Simulation summary

BiOF [I4<sub>1</sub>md]
functional: r2SCAN
average volume per atom: 20.2 Å³ per atom
measured: BiOF (P4/nmm): volume 14.57 Å³/atom (diffraction)

MnScTiO<sub>5</sub> [Cc]
functional: r2SCAN+U
calculated bandgap energy: 1.35 eV

CaFeIn<sub>3</sub>O<sub>4</sub> [R3m]
functional: r2SCAN
ρ<sub>calc</sub>: 5.11 g/cm^3
energy above the lowest-energy combination of other phases: 185 meV/atom
atomisation energy per atom: 4.39 eV atom⁻¹

Pd<sub>2</sub>AuGaO<sub>5</sub> [P2<sub>1</sub>/m]
functional: r2SCAN+rVV10
average volume per atom: 12.1 Å³ per atom

CaMgCo2N2 [P-4m2]
functional: PBEsol
ρ<sub>calc</sub>: 4.52 g/cm^3
energy above the lowest-energy combination of other phases: 42 meV/atom
DOS at the Fermi level: 0.49 per eV per atom

ramsdellite MnO<sub>2</sub> [Pnma]
functional: r2SCAN
ρ<sub>calc</sub>: 4.88 g/cm^3
energy above the lowest-energy combination of other phases: 10 meV/atom
atomisation energy per atom: 4.97 eV atom⁻¹
measured: density 4.83 g/cm³ (ramsdellite, measured specific gravity); MnO2 (phase not stated): cohesive energy 1299.1 kJ/mol (298 K)

Rb<sub>6</sub>S<sub>5</sub>F<sub>2</sub> [P1]
functional: r2SCAN+rVV10
average volume per atom: 28.2 Å³ per atom

Ru<sub>2</sub>VO<sub>5</sub> [Pmn2<sub>1</sub>]
functional: r2SCAN+U
enthalpy of formation: -1.60 eV atom⁻¹

GeW<sub>2</sub>O<sub>7</sub> [P-1]
functional: r2SCAN+U+rVV10
ρ<sub>calc</sub>: 7.29 g/cm^3
energy above the lowest-energy combination of other phases: 76 meV/atom

Tm<sub>2</sub>Cr<sub>2</sub>O<sub>7</sub> [I4<sub>1</sub>/a]
functional: r2SCAN+U
enthalpy of formation: -3.01 eV atom⁻¹

Mn<sub>4</sub>Pt<sub>2</sub>Zn<sub>2</sub>C [P4/mmm]
functional: r2SCAN
calculated bandgap energy: 0.00 eV

AlNbMoO<sub>7</sub> [P2<sub>1</sub>2<sub>1</sub>2]
functional: r2SCAN+rVV10
ρ<sub>calc</sub>: 4.78 g/cm^3
energy above the lowest-energy combination of other phases: 36 meV/atom
atomisation energy per atom: 6.33 eV atom⁻¹

Cr(OH)Cl<sub>2</sub> [Fddd]
functional: HSE06
average altermagnetic spin splitting (HSE06): 0.044 eV

YPtTiTe5 [P1]
functional: r2SCAN+rVV10
enthalpy of formation: -0.88 eV atom⁻¹

Sr<sub>2</sub>Sc<sub>2</sub>O<sub>5</sub> [P2<sub>1</sub>/c]
functional: r2SCAN+rVV10
enthalpy of formation: -3.54 eV atom⁻¹

La<sub>5</sub>Rh<sub>3</sub>Se<sub>2</sub> [Cmmm]
functional: r2SCAN
net spin moment: 0.00 μ_B/atom

In<sub>2</sub>Te<sub>3</sub> [P2/m]
functional: r2SCAN+rVV10
average volume per atom: 36.1 Å³ per atom
measured: In2Te3 (F-43m): volume 35.18 Å³/atom (diffraction)

MnTa<sub>9</sub>Nb<sub>2</sub>S<sub>6</sub> [Pma2]
functional: r2SCAN+rVV10
maximum on-site magnetic moment: 3.40 μB
saturation magnetization: 0.13 T
magnitude of the spin polarisation P at the Fermi energy: 30 %
min(E<sub>non</sub>-FM) − E<sub>FM</sub>: 12 meV per magnetic atom

MoBr<sub>3</sub> [R-3c]
functional: r2SCAN+U+rVV10
average volume per atom: 26.8 Å³ per atom
measured: MoBr3 (Pmmn): volume 28.53 Å³/atom (diffraction)

Ta<sub>4</sub>CuC [P2/m]
functional: r2SCAN
ρ<sub>calc</sub>: 14.83 g/cm^3
energy above the lowest-energy combination of other phases: 64 meV/atom
atomisation energy per atom: 7.51 eV atom⁻¹
DOS at the Fermi level: 0.61 per eV per atom

Ba2GaSbO6 [Fm-3m]
functional: r2SCAN
bulk elastic modulus: 159 GPa

Cs3ScI6 [P21/c], no spin
functional: r2SCAN+U+rVV10
ρ<sub>calc</sub>: 4.11 g/cm^3

SrF<sub>2</sub> [P6<sub>3</sub>mc]
functional: r2SCAN
enthalpy of formation: -4.13 eV atom⁻¹
measured: SrF2 (Fm-3m): formation enthalpy -289 kcal/mol (298 K)

Na<sub>4</sub>Li<sub>7</sub>Cu<sub>3</sub>SnTe<sub>9</sub> (100) surface [C222<sub>1</sub>]
functional: r2SCAN
workfunction: 4.81 eV

LiZn<sub>2</sub>ScS<sub>4</sub> [P3m1], compare: mixture
functional: LDA
DFT-LDA bandgap E<sub>g</sub>: 1.33 eV

Fe<sub>3</sub>Ge [I4/mmm]
functional: r2SCAN
self-consistent r2SCAN anisotropy field: -4.5 T
self-consistent magnetic hardness factor κ at the r2SCAN level: 0.00
theoretical limit of the maximum energy product (self-consistent r2SCAN): 0 kJ/m³
r²SCAN-calculated μ_0M_s: 1.87 T

LiCuPO<sub>4</sub> [Pnma]
functional: HSE06
calculated bandgap energy: 3.38 eV

Cu<sub>2</sub>NiWO<sub>5</sub> [P-1]
functional: r2SCAN+U
maximum on-site magnetic moment: 1.63 μB
saturation magnetization: 0.00 T
min(E<sub>non</sub>-FM) − E<sub>FM</sub>: -7 meV per magnetic atom

TiRu<sub>3</sub>O<sub>8</sub> [Immm]
functional: r2SCAN
ρ<sub>calc</sub>: 6.28 g/cm^3
energy above the lowest-energy combination of other phases: 43 meV/atom
atomisation energy per atom: 5.54 eV atom⁻¹
DOS at the Fermi level: 0.21 per eV per atom

NaCa2Se [P4/nmm]
functional: r2SCAN
enthalpy of formation: -1.07 eV atom⁻¹

Al<sub>2</sub>Sn<sub>2</sub>O<sub>5</sub> [P2<sub>1</sub>/c]
functional: r2SCAN+rVV10
ρ<sub>calc</sub>: 5.28 g/cm^3
energy above the lowest-energy combination of other phases: 52 meV/atom
atomisation energy per atom: 5.66 eV atom⁻¹

Mn<sub>6</sub>GaSiC<sub>2</sub> [Fm-3m]
functional: r2SCAN
average volume per atom: 12.2 Å³ per atom